Computed values

Formula; Space group; System; Functional; Remark; Result; expt.
Cs2S; P-3m1; -; HSE06+D3; -; net magnetization 0.00 μB/atom; -
Li3NiIr5Zn; Cm; -; GGA-PBEsol; -; "theoretical density 13.91 g/cm^3; ΔE vs. competing phases 77 meV atom⁻¹; electronic density of states at the Fermi level N(E_F) 0.65 per eV per atom"; -
Ca3Pd3Al; Cmcm, orthorhombic; spin-orbit: if heavy; r²SCAN; -; r2SCAN resistivity of a square wire of width 8 nm at room temperature, including any spin-orbit correction 22.7 μΩ·cm; -
Zn3In; Cmcm, orthorhombic; -; r²SCAN+rVV10; -; "current spin polarisation (positive for majority spin) 0.00 %; √⟨v_F²⟩ 13.92 10⁵ m/s; minimum plasma frequency over all directions 7.07 eV; resistivity–MFP product 10.1 10⁻¹⁶ Ω m²; best-axis ρλ product 8.6 10⁻¹⁶ Ω m²; product of bulk resistivity and mean free path along the least favourable axis 14.0 10⁻¹⁶ Ω m²"; -
Cs3TlSb2; C2/m; (211) surface; r²SCAN; -; surface energy 0.17 J m⁻²; -
Fe5Al3; Im-3m; -; r²SCAN; -; net magnetization 1.50 μB/atom; -
Cs2PdI2Cl4; I4/mmm, tetragonal; -; r²SCAN+rVV10; -; E_form -1.36 eV/atom; -
BaMgZnGa2N4; P2/m, monoclinic; -; DFT-LDA; -; "theoretical density 6.15 g/cm^3; ΔE vs. competing phases 28 meV atom⁻¹"; -
hafnium dioxide; R-3, rhombohedral; -; HSE06+D3; -; theoretical E_gap 6.18 eV; HfO2 (amorphous): band gap 5.7 eV (electron energy loss spectroscopy)
CsInTe2; I-42d, tetragonal; -; r²SCAN+rVV10; -; volume per atom 42.4 A^3/atom; CsInTe2 (C2/c): volume 42.56 Å³/atom (293 K, diffraction)
Sn2As5; C2/m, monoclinic; temperature: 300; HSE; -; lattice part of the thermal conductivity parallel to c at room temperature (Boltzmann transport theory, HSE06 hybrid DFT) 1.65 W/m·K; -
BaSrZr2SeS5; Pmc21, orthorhombic; -; r²SCANh, of the electrons alone, at long wavelengths; -; "optical anisotropy Δn 0.117; optical index n 2.765"; -
PtGeIrAsS2; Pca21, orthorhombic; -; HSE; -; "HSE06 conduction-band complexity factor 1.7; effective mass m* of electrons along the axis of smallest mass from the HSE06 hybrid functional 0.80 m0; HSE06 conduction-band effective mass in the heavy-mass direction 2.88 m0; minimum same-k energy spacing from the lowest conduction band to the next near the conduction band minimum in HSE06 0.16 eV; assured electron Fermi-surface complexity factor N_v*K* at the HSE06 level 1; assured electron DOS mass m_de calculated with the HSE06 hybrid functional 1.07 m0"; -
cubic perovskite SrNbO3; -; -; r²SCAN; -; compression modulus 190 GPa; -
MnAl6C5; P2/c, monoclinic; -; r²SCAN; -; "shear modulus μ 89 GPa; Young's modulus E 224 GPa"; -
lutetium oxysulphide; P-3m1, trigonal; temperature: 300, grain: 20; Boltzmann equation in PET-MAD, on a structure that the potential relaxed and DFT didn't; -; "coherence fraction κ_C/κ_L at room temperature (MLIP, BTE) 1.00 %; fraction of the scattering of heat-carrying phonons arising from four-phonon (4ph) processes at room temperature in a Boltzmann transport calculation with a machine learning interatomic potential (MLIP) 5.0 %; phonon mean free path at 50% cumulative lattice thermal conductivity at room temperature (BTE, machine-learning potential) 57.1 nm; phonon thermal conductivity along a at room temperature from the BTE with MLIP force constants 16.95 W/m·K; BTE-calculated LTC along the b axis at room temperature using a machine-learning force field (MLFF) 16.95 W/m·K; c-axis lattice thermal conductivity at room temperature from the Boltzmann transport equation with a machine-learned potential 10.34 W/m·K"; -
Au4Hg3Zn; P4/mmm; -; r²SCAN; -; E_form 0.01 eV/atom; -
TiOS; I4/m; -; r²SCAN+rVV10; -; net magnetization 0.00 μB/atom; -
thallium bismuth ditelluride; P63/mmc, hexagonal; -; r²SCAN+rVV10; -; net magnetization 0.00 μB/atom; -
RbCuS2; Cmcm, orthorhombic; -; HSE; -; theoretical E_gap 1.43 eV; -
Mn4AsTe2; I4/mmm; -; r²SCAN; -; "shear modulus μ 13 GPa; Young's modulus E 31 GPa"; -
scheelite-type bismuth orthoarsenate; -; -; r²SCAN; -; "Fröhlich coupling constant for electrons 2.30; large electron polaron binding energy 118.1 meV; m_p* (large electron polaron) 0.927 m0; Fröhlich α_h 3.18; large-polaron binding energy E_p (holes) 165.9 meV; hole large-polaron effective mass 2.269 m0"; -
Ir6Bi5S2; R-3m; (0001) surface; r²SCAN; -; surface energy 0.29 J m⁻²; -
AgAlSi2As4; I-4, tetragonal; temperature: 300, grain: 50, mass of: Ag, mass: 300.0; Boltzmann equation in the hybrid HSE06, with Ag's mass set to 300; -; "κ_C/(κ_P + κ_C) at room temperature (phonon BTE, HSE06, mass substitution on one element) 0.89 %; HSE06-BTE ratio of four-phonon to total scattering for heat-conducting modes at room temperature, with the mass of one atomic species altered 13.5 %; 50% heat accumulation mean free path Λ_50 at room temperature from the Boltzmann transport equation (HSE06, mass substitution on one element) 196.1 nm; a-axis phonon thermal conductivity κ_ph at room temperature from HSE06 Boltzmann transport with one element's mass artificially changed 9.17 W/m·K; BTE-calculated LTC along the b axis at room temperature using the HSE06 hybrid functional with one element assigned a different mass 9.17 W/m·K; κ_ph parallel to c at room temperature from the Peierls–Boltzmann equation at the HSE06 level, with one element assigned a different mass 7.94 W/m·K"; -
AgCaWReO8; P2/c, monoclinic; temperature: 300; Boltzmann equation in PET-MAD, on a structure that the potential relaxed and DFT didn't; -; "mean LTC at room temperature (phonon Boltzmann equation, machine-learned force field) 0.97 W/m·K; lattice thermal conductivity along the most conductive direction at room temperature from the Boltzmann transport equation with a machine-learned potential 1.20 W/m·K; LTC in the most thermally resistive direction at room temperature from the phonon Boltzmann equation with MLIP force constants 0.75 W/m·K; MLIP-based Boltzmann-transport lattice thermal conductivity anisotropy (highest/lowest direction) at room temperature 1.59; orientation-averaged phonon thermal conductivity at room temperature excluding phonon-isotope scattering (BTE with MLIP force constants) 0.97 W/m·K; average phonon linewidth-to-frequency ratio at room temperature from the Boltzmann transport equation with a machine-learned interatomic potential 5.30 %"; -
CdIr2Te4; Fd-3m, cubic; -; r²SCAN; -; E_form -0.35 eV/atom; -
MgCN2; R-3m; -; r²SCAN+rVV10; -; volume per atom 10.8 A^3/atom; -
LuCuO2; P42/mmc, tetragonal; -; r²SCAN; -; theoretical E_gap 2.08 eV; -
Ta5As4; I4/m, tetragonal; -; the Boltzmann equation for a metal (r²SCAN, scaled by Ziman's formula, with PBEsol's spin-orbit correction); -; r2SCAN Ziman electron-phonon resistivity at 77 K, SOC-corrected where applicable 10.05 μΩ·cm; -
Ag3CrO4; C2; -; r²SCAN; the magnetic order is undecided; net magnetization 0.12 μB/atom; -
CdBe3Se4; I-42m; carriers: holes; full matrix elements in PBEsol, on HSE06's bands; -; full-matrix-element hole mobility 170 cm2/V·s; -
ordered InSb0.5P0.5; I-42d, tetragonal; -; r²SCAN's bands fitted to HSE06's (with spin-orbit coupling); -; E_g used (HSE06+SOC) 0.69 eV; -